{"formula": "SrGe(BO3)2", "sg": "R-3", "xc": "HSE06 hybrid DFT", "theoretical band gap [eV]": 6.50}
{"formula": "SrCaHf₇O₁₆ (strontium calcium hafnium oxide)", "sg": "R3", "xc": "HSE06 hybrid DFT", "theoretical band gap [eV]": 6.12}
{"formula": "wolframite indium niobate", "xc": "G0W0 with spin-orbit coupling", "theoretical band gap [eV]": 5.09}
{"formula": "scheelite-type calcium tungstate", "xc": "HSE06 hybrid DFT", "theoretical band gap [eV]": 5.83}
{"formula": "Sc-Ru-Hg compound Sc₁₇Ru₉Hg₉", "sg": "Cm", "xc": "MS2", "theoretical band gap [eV]": 0.00}
{"formula": "Mg7HgGa16Te16Se16", "sg": "C2", "xc": "HSEsol", "theoretical band gap [eV]": 2.17}
{"formula": "Mn₄FeGe₃ (manganese iron germanide)", "sg": "P6₃22", "xc": "r2SCAN meta-GGA", "theoretical band gap [eV]": 0.00}
{"formula": "AgCuCdSiS4", "sg": "Pc", "xc": "HSE06 hybrid DFT", "theoretical band gap [eV]": 2.26}
{"formula": "In3GaP4", "sg": "P-43m", "xc": "HSE06 with spin-orbit coupling", "theoretical band gap [eV]": 1.61, "measured": "In0.75Ga0.25P (P63mc): band gap 1.6 eV (nanostructure, 10 K, photoluminescence assigned to band-to-band emission)"}
{"formula": "Bi₈In₃Nb₄WO₂₈", "sg": "P1", "xc": "HSE06 hybrid DFT", "theoretical band gap [eV]": 0.73}
{"formula": "K₂U₇O₂₂ (potassium uranium oxide)", "sg": "Pbam", "xc": "HSE06 hybrid DFT", "theoretical band gap [eV]": 3.45}
{"formula": "MgHgSi₂P₄", "sg": "I4̄", "xc": "TASK", "theoretical band gap [eV]": 2.26}
{"formula": "perovskite YGaO₃", "sg": "Pnma", "xc": "HSE06 hybrid DFT", "theoretical band gap [eV]": 5.92}
{"formula": "LiCu3S3", "sg": "R-3", "xc": "r2SCAN meta-GGA", "theoretical band gap [eV]": 0.00}
{"formula": "Ge₃P₄", "sg": "P4̄3m", "xc": "r2SCAN meta-GGA", "theoretical band gap [eV]": 0.41}
{"formula": "LiCuTe (lithium copper telluride)", "sg": "P4/nmm", "xc": "HSE06 hybrid DFT", "theoretical band gap [eV]": 2.03}
{"formula": "Cd₅TeS₄", "sg": "I4̄m2", "xc": "HSE06 hybrid DFT", "theoretical band gap [eV]": 1.33, "measured": "CdS0.8Te0.2 (alloy): optical gap 2.0 eV (film, direct allowed transition, Tauc plot)"}
{"formula": "BaYCuTe3", "sg": "Cmcm", "xc": "DD-r2SCANH with spin-orbit coupling", "theoretical band gap [eV]": 1.15}
{"formula": "cesium triborate", "sg": "P2₁2₁2₁", "xc": "r2SCAN meta-GGA", "theoretical band gap [eV]": 6.13, "measured": "optical gap 7.42 eV (absorption edge)"}
{"formula": "Ca-Au-In compound Ca₃Au₂In₃", "sg": "P6̄2m", "xc": "r2SCAN meta-GGA", "theoretical band gap [eV]": 0.00}
{"formula": "Ba₂₄Te₁₅SeO₇₂", "sg": "P3m1", "xc": "HSE06 hybrid DFT", "theoretical band gap [eV]": 4.38}
{"formula": "N₈Te₆", "sg": "R3̄", "case": "spin polarization neglected", "xc": "r2SCAN meta-GGA", "theoretical band gap [eV]": 1.91}
{"formula": "Y₁₁PdF₃₆ (yttrium palladium fluoride)", "sg": "P1", "xc": "r2SCAN meta-GGA", "theoretical band gap [eV]": 1.68}
{"formula": "Pr-Ag-Sn compound Pr₅AgSn₃", "sg": "P6₃/mcm", "xc": "r2SCAN+rVV10", "remark": "4f levels left out", "theoretical band gap [eV]": 0.00}